Computed values

Formula	Symmetry	System	Method	Remark	Result	measured
O2Ti	P3_221	-	Buckingham (force field)	-	V/N 21.4 Å^3/atom	O2Ti (P42/mnm): volume 10.41 Å³/atom (diffraction)
W4Pt3	I4mm	-	EAM (force field)	doubtful: it relaxed to a cell whose proportions differ from the given one's by over 8%; without LO-TO splitting	highest optical phonon frequency at Γ 165 cm^-1	-
Sb2Se2Te	R-3m	-1.5% uniaxial strain along [1-100], other dimensions held	PBE+D3(BJ)	without LO-TO splitting	highest optical phonon frequency at Γ 196 cm^-1	-
LaNaO6TaTi	F-43m	-	PBEsol	-	ΔEf -3.03 eV/atom	-
alpha-N4Si3	-	+2.4% biaxial strain in the (10-10) plane	PET-OMat-S (machine-learned potential)	-	V/N 11.0 Å^3/atom	unstrained N4Si3 (P31c): volume 10.49 Å³/atom (diffraction)
O9RuSr3Zr2	P4/mmm	-	r2SCAN	-	ΔEf -3.03 eV/atom	-
Zr3Co8Al	R3m	-3.6% uniaxial strain along [0001]	PBE	-	mean strain normal to the load axis 1.201 %	-
Al2GeO7Si	Cm	-	PBEsol	-	me* 0.45 m_0	-
ordered SnS1.75Se0.25	Pm	-	LDA	-	ΔEf -0.59 eV/atom	-
Cd2N4WZn	Pc	+1.5% biaxial strain in the (001) plane, other dimensions held	GLLB-SC	-	me* 0.69 m_0	-
ordered BeSe0.75S0.25	P-43m	-3% biaxial strain in the (111) plane	PBE	-	strain energy 19.28 meV/atom; mean in-plane stress σ∥ (positive = tensile) -6.473 GPa	-
IMgScSe2	I-4m2	+2.25% shear strain between [001] and [100]	GW (G0W0 from PBE)	-	calculated band gap 3.17 eV	-
CHfN2Ti2	P3m1	+2.4% biaxial strain in the (0001) plane, other dimensions held	PBEsol	-	average DOS within approximately ±0.2 eV of the Fermi level 0.360 states/eV per atom; strain energy 23.36 meV/atom; mean in-plane stress σ∥ (positive = tensile) 14.38 GPa	-
IrO4Ru	P-42_1m	-1.5% biaxial strain in the (110) plane	r2SCAN	-	calculated band gap 0.00 eV	-
CaMnSSe	Cm	-1.6% uniaxial strain along [100]	PBEsol	-	largest atomic spin magnetic moment 4.139 μ_B; strain energy 1.455 meV/atom; uniaxial stress (tension positive) -1.343 GPa	-
K2CoAs2O7	P-421m	-	r2SCAN	-	total magnetic moment per atom 0.00 μ_B/atom	-